Simulation summary

According to MS2, MgPdZn2 in P4/mmm has a near-Fermi-level density of states (DOS, window half-width ≈ 0.2 eV) of 0.291 states/eV per atom and an average Fermi velocity of 10.90 10⁵ m/s.
At the rev-vdW-DF2 level, Hf3WCN3 in Amm2 shows a near-Fermi-level density of states (DOS, window half-width ≈ 0.2 eV) of 0.315 states/eV per atom.
According to DFT (r2SCAN), CaZnSi2N4 in I-4 has a V/N of 11.2 Å³ per atom.
At the rev-vdW-DF2 level, Hg2CdSeTe2 in Imm2 (at 3 GPa) shows a V/N of 32.3 Å³ per atom.
At the r²SCAN+D3(BJ) level, VMo2TaS8 in Pmm2 shows a V/N of 18.1 Å³ per atom.
According to DD-r²SCANH, SbS2 in C2/m (-0.5% biaxial strain in the (001) plane) has a computed electronic band gap of 1.28 eV.
According to PET-OMat-S (machine-learned potential), CdZnGe2As4 in I-4 has a lowest q = 0 optical phonon frequency ν_opt (minus sign if imaginary) of 50.37 1/cm.
At the DFT (r2SCAN) level, Nb3ZrTi2N6 in P4/mmm shows a V/N of 10.6 Å³ per atom.
At the DFT (LDA) level, MnFe2Al2In in I4/mmm shows a magnetic moment of 0.65 μB per atom.
At the PET-MAD-S 1.6 (machine-learned potential) level, Al3NPSb in P3m1 shows a bulk modulus K of 78 GPa.
According to DFT (r2SCAN), Ca2SnSeS2 in C2 has a S–neighbour distance averaged over the 6 closest atoms of 2.901 angstrom and a Se–neighbour distance averaged over the 6 closest atoms of 2.951 angstrom.
According to hybrid DFT (HSE06), Y2ZrScP2 in Immm (-1.6% biaxial strain in the (001) plane) has a near-Fermi-level density of states (DOS, window half-width ≈ 0.2 eV) of 0.827 states/eV per atom, an energy relative to the unstrained structure of 5.826 meV atom⁻¹ and an average of the two in-plane principal stresses (tension taken as positive) of -2.921 GPa.
At the DFT (PBEsol) level, LiAuH2 in R-3m shows a V/N of 10.0 Å³ per atom.
At the DFT (LDA) level, BiSbTe5 in Cm (-3% uniaxial strain along [010]) shows an energy relative to the unstrained structure of 4.459 meV atom⁻¹ and a uniaxial stress (tension positive) of -1.404 GPa.
At the DFT (r2SCAN) level, Y2AlInO6 in Cm (-2% biaxial strain in the (100) plane) shows a lowest q = 0 optical phonon frequency ν_opt (minus sign if imaginary) of 90.05 1/cm.
At the DFT (r2SCAN) level, K2PbGeBr6 in R3 shows a reciprocal of the direction-averaged inverse hole effective mass of 0.301 m_e.
According to hybrid DFT (HSE06), SrTiIrGa in F-43m has a computed direct gap Eg,dir of 1.569 eV.
According to hybrid DFT (HSE06), YAuOSe in Cmme has a computed electronic band gap of 1.26 eV.
According to MACE-MPA-0 (machine-learned potential), CdB2SiO6 in R-3 (remark: without LO-TO splitting) has an ω_max(Γ) of 1202 1/cm.
At the hybrid DFT (HSE06) level, Hg2SnGeP4 in I-4 shows a conduction-band effective mass of 0.04 m_e.
According to DFT (PBEsol), Zn2SeTe in R3m has a lowest q = 0 optical phonon frequency ν_opt (minus sign if imaginary) of 45.09 1/cm.
At the M05 level, SrCaI3Br in C2/m shows a computed electronic band gap of 5.88 eV.
At the rVV10 level, LuScS2BrCl in Pmm2 shows a computed electronic band gap of 2.02 eV.
According to hybrid DFT (HSE06), Ta2CrCu in Fm-3m has a near-Fermi-level density of states (DOS, window half-width ≈ 0.2 eV) of 0.566 states/eV per atom, an average Fermi velocity of 3.904 10⁵ m/s, a Voigt–Reuss–Hill shear modulus of 56.21 GPa, an E_VRH of 155.2 GPa, a C11 of 289.4 GPa and a C12 of 181.1 GPa.
At the hybrid DFT (HSE06) level, WAg3 in Pmmm shows a computed electronic band gap of 0.00 eV.
At the r²SCAN+SOC level, ZrVB4 in Immm shows a V/N of 9.1 Å³ per atom.
At the DFT (r2SCAN) level, chalcopyrite AgInS2 (+2% uniaxial strain along [100]) shows a V/N of 24.7 Å³ per atom. When unstrained AgInS2 (I-42d) is measured, the volume is 24.16 Å³/atom (diffraction).
According to DFT (r2SCAN), Ga2Al2BP5 in R3m (+1.5% biaxial strain in the (10-10) plane) has a lowest q = 0 optical phonon frequency ν_opt (minus sign if imaginary) of 70.06 1/cm.
At the hybrid DFT (HSE06) level, TiPt2Cu in I4/mmm shows a lowest q = 0 optical phonon frequency ν_opt (minus sign if imaginary) of 114.6 1/cm.
At the DFT (LDA) level, Al2Nb4MoW5 in Cm shows a near-Fermi-level density of states (DOS, window half-width ≈ 0.4 eV) of 0.739 states/eV per atom.
At the DFT (r2SCAN) level, SrMgZnAl2 in I-4m2 (on the lattice of SrMgZnGa2) shows a ρph(300 K) in the ab plane of 14.15 micro-ohm cm, a phonon resistivity ρph parallel to c at T = 300 K of 10.47 micro-ohm cm, an electron-phonon coupling parameter of 0.330 and an electron mean free path λ (300 K) of 11.45 nm.
According to r²SCAN+rVV10, V3W5 in Im-3m has a V/N of 14.7 Å³ per atom.